Computed values

[LDA] ordered Ba0.5Sr0.5Zr0.5Ti0.5O3 (Pmm2): calculated energy band gap = 2.40 eV
[PBEsol] Ag2Cu2PCl (P4mm): calculated energy band gap = 0.00 eV
[WC] fcc Pd, at 5 GPa: calculated energy band gap = 0.00 eV; vs lab value: Pd (Fm-3m) at ambient pressure: band gap = 0 eV (a metal, no gap)
[PBEsol] CoRuSi2 (P21), shear strain of +1.2% between the [010] and [100] directions: calculated energy band gap = 0.00 eV
[WC] YScAlN3 (P3m1), +1% biaxial strain in the (0001) plane: calculated energy band gap = 0.28 eV
[PBEsol] AgZnPt2 (P4/mmm), (001)-plane biaxial strain: -1%: calculated energy band gap = 0.00 eV
[TPSS] Al2InPAs2 (I-4m2), at 2 GPa: calculated energy band gap = 1.39 eV
[PBEsol0] As6SSe4Te4, 2D sheet: calculated energy band gap = 1.93 eV
[GW (G0W0@PBEsol)] CdLiP (F-43m), with the lattice vectors of LiZnP: calculated energy band gap = 1.55 eV; vs lab value: unstrained CdLiP (half-Heusler, F-43m): band gap = 1.3 eV
[PBE] Sn3ZrS8 (R-3m), -0.8% axial strain in the [0001] direction: calculated energy band gap = 0.68 eV
[r2SCAN] HfW3Mo2N6 (P-3m1), at 8 GPa: calculated energy band gap = 0.00 eV
[HSE06] TiCl4 (P2/c), with the lattice vectors of HfCl4: calculated energy band gap = 3.70 eV
[LDA] SnSSe, 2D sheet: calculated energy band gap = 0.86 eV
[PBEsol] SnMn2S4 (Cmmm), (001)-plane biaxial strain: +2.4%, cell clamped out of plane: calculated energy band gap = 0.00 eV
[revPBE] In3Sc4YN8 (Pm), (001)-plane biaxial strain: +2%: calculated energy band gap = 1.13 eV
[PBEsol+U] CrSBr, 2D sheet: calculated energy band gap = 0.48 eV
[PBE0+D3(BJ)-ATM] ordered Hg0.8Zn0.2S (R3m), (10-10)-plane biaxial strain: -2.4%, cell clamped out of plane: calculated energy band gap = 1.33 eV
[GW (G0W0@PBEsol)] CsHClF (Ima2): calculated energy band gap = 8.19 eV
[GW (G0W0@PBE)] ordered In0.5Ga0.5N (P3m1): calculated energy band gap = 0.79 eV; vs lab value: In0.5Ga0.5N (alloy, wurtzite, P63mc): band gap = 1.75 eV (film, 295 K, optical absorption)
[r2SCAN] Sb4Se3SI4 (Pm): calculated energy band gap = 1.56 eV
[PBEsol] PtCo3Rh (R3m), (0001)-plane biaxial strain: -0.8%: calculated energy band gap = 0.00 eV
[GW (G0W0@LDA)] NaICl2 (R-3m): calculated energy band gap = 3.77 eV
[HSEsol] TiSSe, sheet: calculated energy band gap = 1.22 eV
[GW (G0W0@PBE)] HfGeO4 (P-4m2): calculated energy band gap = 2.35 eV
[PBEsol] Sc2YN3 (P4/mmm): calculated energy band gap = 0.00 eV
[HSE06] ordered AlP0.25As0.75 (P-4m2): calculated energy band gap = 2.16 eV
[PBEsol] C14 Al2Hf, (0001)-plane biaxial strain: -0.8%: calculated energy band gap = 0.00 eV
[PBE0@PBE] AlGaZnO4 (Imma), (100)-plane biaxial strain: +1.5%: calculated energy band gap = 5.57 eV
[GLLB-SC] AlGa2As3 (Imm2), (001)-plane biaxial strain: -2%: calculated energy band gap = 1.82 eV
[PBEsol] Cd3Hg3Zn2Se8 (Cmm2), +1.6% biaxial strain in the (001) plane: calculated energy band gap = 0.00 eV
[HSE06@PBE] Ca6ZrO8 (Fm-3m): calculated energy band gap = 6.04 eV
[r2SCAN0] zinc-blende GaAs (F-43m), +1.6% uniaxial strain along [110], other dimensions held: calculated energy band gap = 1.72 eV; vs lab value: unstrained GaAs (F-43m): band gap = 1.43 eV (bulk)